Calculated properties

Crystal	Space group	System	Method	Remark	Result	experimental value
CrSCl	-	sheet, two layers, parallel, Cl over Cr	r2SCAN+rVV10	-	lattice constant a 3.420 Å; mean distance to the nearest neighbour 2.379 Å; height between the outermost atoms 8.641 Å; spacing of the two layers' centres 5.906 Å	-
HfTiPd$_2$Ni$_2$Al$_2$	P$\bar{4}$m2, #115	superlattice, 1/1 stacking	MACE-MPA-0 (machine-learned potential)	-	volume 15 Å³ per atom	-
BaSrO$_4$	P$\bar{1}$, #2	superlattice, 2/2 stacking	DFT-HSE06	doubtful: two programs disagree under PBEsol	volume 16 Å³ per atom	-
Ag$_2$In	Cmcm, #63	-	DFT-r2SCAN	-	calculated band gap 0.0 eV	-
ScInN$_2$	Cmmm, #65	superlattice, 1/1 stacking	PET-OMat-S (machine-learned potential)	-	shear modulus (Hill average) 36.57 GPa; Young's modulus (Hill average) 99.48 GPa; highest zone-centre vibration of the computed cell 620.4 cm⁻¹; Poisson's ratio (Hill average) 0.360; longitudinal speed of sound in a polycrystal 5.864 km/s; transverse speed of sound in a polycrystal 2.741 km/s	-
Hf$_6$FeSe$_2$	P$\bar{6}$2m, #189	-	rVV10	-	volume 19 Å³ per atom	-
CdZn$_2$BiSb	P3m1, #156	superlattice, 1/1 stacking	SevenNet-0 (machine-learned potential)	-	volume 26 Å³ per atom	-
MgGa$_2$Se$_4$	P$\bar{4}$2m, #111	-	DFT-HSE06	-	calculated band gap 2.2 eV	MgGa2Se4 (defect chalcopyrite-like, tetragonal, I-4): band gap 2.96 eV (powder, 300 K, UV-Vis-NIR diffuse reflectance)